crystal	symmetry	system	theory	remark	result	experimental value
Zr₃Ti₂Ge₃	P6₃/mcm	-	PET-OMat-S (machine-learned potential)	-	bulk modulus K 122 GPa	-
FeNiO₂	C2/m	(100)-plane biaxial strain: +1%	PBE	-	max. atomic spin moment ms 3.348 Bohr magnetons; ΔE vs. the undeformed cell 0.787 meV per atom; mean biaxial stress (tension positive) 1.546 GPa	-
Fe₇Co₄Ni₃	Pm	-	RPBE	doubtful: it includes the strain energy of another functional's geometry	enthalpy of formation 0.03 eV/atom	-
rutile-type IrO₂	-	-	PBE	-	density of states within about 0.2 eV of the Fermi energy 0.512 states/eV per atom	-
Si3Ge5	Pm	+2% biaxial strain in the (010) plane, other dimensions held	GFN1-xTB (tight binding)	-	ΔE vs. the undeformed cell 9.578 meV per atom; mean biaxial stress (tension positive) 3.089 GPa	-
Sb₄S₃SeTe₂	-	nanosheet, in-plane uniaxial ε = -1.2%, ⊥ shortest lattice translation	PBEsol	-	in-plane transverse strain 0.341 %	-
GaAlN₂	R3̄m	in the ScAlN₂ lattice	PET-MAD-S 1.6+D3(BJ) (machine-learned potential)	-	lowest ω_opt(Γ) (< 0 if imaginary) 138.3 cm^-1	-
L12 Ni₃Mn	-	-	PBE	doubtful	average Fermi velocity 2.638 10⁵ m/s	-
PtWO₄	P2/c	-	PBEsol	doubtful: it includes the strain energy of another functional's geometry	enthalpy of formation -1.30 eV/atom	-
AuZn4Al5	Cm	-	rev-vdW-DF2	-	density of states within about 0.2 eV of the Fermi energy 0.334 states/eV per atom	-
CsAu	Pm3̄m	ε_[111] = -0.75%, uniaxial	PBE	-	volume 41.7 Å3/atom	unstrained CsAu (Pm-3m): volume = 38.71 Å³/atom (diffraction)
GeSSe	C2	chemically ordered, C2	LDA	doubtful: it includes the strain energy of another functional's geometry	enthalpy of formation -0.28 eV/atom	-
NaH₂AlCO₅	Imma	-	HSE06@PBE	-	calculated VBM–CBM gap 7.44 eV	-
Hg₄Sn₂S₅Te	P3m1	pressurized to 2 GPa	PBE	-	calculated VBM–CBM gap 0.00 eV	-
GeSiN₂	R3m	(0001)-plane biaxial strain: +2%	PBE+D3(BJ)	-	ΔE vs. the undeformed cell 13.20 meV per atom; mean biaxial stress (tension positive) 7.762 GPa	-
KBe₂BO₃F₂	R32	-	PBEsol	without LO-TO splitting	highest phonon wavenumber at q = 0 (without LO–TO splitting) 1298 cm^-1	-
B3 HfN	-	(110)-plane biaxial strain: +1%	PBEsol	-	mass per unit volume 10.89 g/cc; average nearest-neighbour interatomic distance 2.117 angstrom; shortest center-to-vertex distance in the N coordination polyhedron 2.117 angstrom; longest N bond length in the first coordination shell 2.124 angstrom; strain perpendicular to the (110) plane -0.864 %	unstrained HfN (Fm-3m): density = 13.84 g/cm³
Bi₂AsPO₈	C2	in the Au₂AsPO₈ lattice	LDA	-	calculated VBM–CBM gap 3.36 eV	-
zinc blende ZnS	F4̄3m	(001)-plane biaxial strain: -3.6%	r2SCAN	-	ΔE vs. the undeformed cell 16.67 meV per atom; mean biaxial stress (tension positive) -3.904 GPa	-
rutile HfO₂	-	ε_[110] = +1%, uniaxial	PBEsol	-	calculated VBM–CBM gap 3.85 eV	unstrained HfO2 (phase not stated): band gap = 5.8 eV (approximate)
bcc Si	-	-	rev-vdW-DF2	-	density of states within about 0.4 eV of the Fermi energy 0.469 states/eV per atom; energy difference ΔE with respect to the Pm3̄m phase 202.7 meV per atom	-
2H-SiC	-	-	SevenNet-l3i5 (machine-learned potential)	-	energy difference ΔE with respect to the P3m1 phase 1.38 meV per atom	-
Hg₃S₂Se	C2	(001)-plane biaxial strain: +1%	PET-OMAD-S+D3(BJ) (machine-learned potential)	-	ΔE vs. the undeformed cell 0.638 meV per atom; mean biaxial stress (tension positive) 0.466 GPa	-
ZrTi₃O₈	P4̄m2	-	optB88-vdW	-	orientationally averaged effective hole mass (harmonic average) 2.124 m0	-